Calculated properties

- diamond-cubic Ge [Fd-3m], (110) surface, 4.0 Å film, hydrogen-capped: GGA-PBE EA 3.2 eV
- beta-NaFeO2-type magnesium silicon nitride, (100) facet, 13.2-Å-thick slab: HSE06@PBE EA 2.2 eV
- SiGeN2O [P2_1, no. 4], (100) facet, 4.8-Å-thick slab: r²SCAN EA 3.8 eV
- In2SeS [P3m1], sheet, 1 layer: r2SCAN+D3(BJ) (remark: doubtful) EA 4.4 eV
- cubic silver(I) oxide, (111) facet, 10.9-Å-thick slab: GGA-PBEsol EA 4.6 eV
- 1T-hafnium diselenide, isolated sheet, 5-layer: rev-vdW-DF2 EA 5.3 eV
- GeHfO3, sheet: optB88-vdW EA 2.6 eV
- LaSiGeTaO8 [I-4m2, no. 119], (100) facet, 3.5-Å-thick slab: HSE06@PBE EA 4.0 eV
- Pb3SnO4 [Pm, no. 6], isolated sheet, thickness 1 layer: HSE (remark: doubtful) EA 2.4 eV
- InGaSb2 [P3m1], (11-20) surface, 8.9 Å film: DFT-LDA EA 4.0 eV
- rutile hafnia, (100) facet, 12.0-Å-thick slab: HSE06@PBE EA 3.0 eV [observed: HfO2 (phase not stated): electron affinity 2.7 eV]
- InAlO3 [P6_3/mmc, no. 194], (10-10) facet, 11.3-Å-thick slab: DFT-LDA EA 4.7 eV
- 2H-WSSe [P6_3mc, no. 186], isolated sheet, 2-layer: HSE (remark: doubtful) EA 3.3 eV
- Ba2SnO4, (001) film, about 13 Å thick: GGA-PBEsol EA 1.3 eV
- ordered Cd0.5Zn0.5Cl2 [C2/m, no. 12], isolated sheet, 3-layer: DFT-LDA EA 4.5 eV
- AlTaO4 [C2/m], (100) surface, 11.6 Å film: GGA-PBEsol EA 3.8 eV
- 2H-tungsten telluride, isolated sheet, thickness 1 layer: HSE06@PBE EA 3.2 eV
- Mg2CaCl6 [C2/m, no. 12], isolated sheet, thickness 1 layer: PBEsol+D3(BJ) EA 2.9 eV
- SnGeO4 [P-421m], (100) surface, 4.6 Å film: r²SCAN EA 5.8 eV
- Y2Se3 (yttrium sesquiselenide), isolated sheet: HSE06@PBE EA 4.1 eV
- alpha-germanium monosulfide, isolated sheet, 2-layer: HSE06@PBE EA 3.2 eV [observed: GeS (Pnma): electron affinity 4.11 eV (photoemission ionisation energy minus band gap)]
- BiSbSe3 [R3m, no. 160], isolated sheet, 2-layer: rev-vdW-DF2 (remark: doubtful) EA 5.2 eV
- BiSb5Te9 [Cm, no. 8], isolated sheet, 2-layer: DFT-LDA EA 4.4 eV
- alpha-cesium hydrogen difluoride, (100) facet, 12.2-Å-thick slab: DFT-LDA EA 1.2 eV
- Si2CN4 [Aea2, no. 41], (100) facet, 8.3-Å-thick slab: HSE06@PBE EA 2.4 eV
- α-germanium monotelluride, (11-20) facet, 8.4-Å-thick slab: PW91 EA 4.1 eV [observed: GeTe (R3m): electron affinity 4.2 eV (2e+20 carriers per cm³, from Al-Al2O3-GeTe junction, tunnelling)]
- Li2MnO2F [Cc], (010) surface, 8.7 Å film: LDA+U EA 4.4 eV
- alpha-PbO2-type SnO2 [Pbcn], (001) surface, 7.9 Å film: DFT-LDA EA 6.9 eV [observed: SnO2 (P42/mnm): electron affinity 4.8 eV]
- ordered Na0.75Li0.25S [P-6m2, no. 187], (11-20) facet, 8.6-Å-thick slab: vdW-DF EA 2.6 eV
- Ag2InAlSe4 [I-4, no. 82], (100) facet, 15.0-Å-thick slab: PBE+D3(BJ) EA 5.3 eV
- CdCl2 (cadmium(II) chloride), S_Cl in a sheet, on 1 of 24 sublattice sites: DFT-LDA EA 7.2 eV
- LiIO3 (lithium iodate) [P6_3, no. 173], (10-10) facet, 14.0-Å-thick slab: GGA-PBEsol EA 3.1 eV